barringerite (Fe2P) / r2SCAN / net magnetic moment μ: 1.05 μB per atom [measured: saturation moment per atom = 0.9567 μB (hexagonal Fe2P type, magnetisation)]
CsAs4F13 in I-4 / PBE / net magnetic moment μ: 0.00 μB per atom